First-principles data

Zr3CN in R3c, S substituting for C, 1 in 6; GGA-PBEsol; electronic density of states near the Fermi level (within about 0.4 eV): 0.572 states/eV per atom
VSnS4 in C2/m; PBE+D3(BJ); unit cell dimension a: 12.50 angstrom; b-axis length: 3.451 angstrom; c: 6.268 angstrom; density ρ: 4.217 g/cm^3; average distance from each atom to its closest neighbor: 2.408 angstrom; interaxial angle β in the conventional cell: 119.8 deg
BiBr3 in C2/m; PET-MAD-S 1.6+D3(BJ) (machine-learned potential); ΔEf: -1.04 eV/atom; vs observed: BiBr3 (P21/c): formation enthalpy = -276.1 kJ/mol (298 K)
hcp elemental silver; WC; mean atomic volume: 16.8 Å^3/atom; vs observed: volume = 17.81 Å³/atom (diffraction)
In3P2Sb in P3m1, tin substitutional on antimony, 1 of 4 replaced; GGA-PBEsol (remark: doubtful: the moment doesn't fit the electron count, so bands are partly filled on this k-mesh); total magnetic moment per cell: 0.664 Bohr magnetons; maximum site-projected spin moment: 0.123 Bohr magnetons
NiPS4 in C2/m, two-dimensional (2D) nanosheet, number of layers: 2; DFT-LDA; electronic density of states near the Fermi level (within about 0.2 eV): 0.559 states/eV per atom; maximum site-projected spin moment: 0.000 Bohr magnetons
Ti2PtNiSi2 in Pmn21, Ag substituting for Pt, 1 in 4; PET-MAD-S 1.6 (machine-learned potential); substitution energy E_sub: 2.60 eV
Cd2Hg3SeTe4 in Imm2; MACE-MPA-0 (machine-learned potential) (remark: without LO-TO splitting); highest phonon wavenumber at q = 0 (without LO–TO splitting): 154 1/cm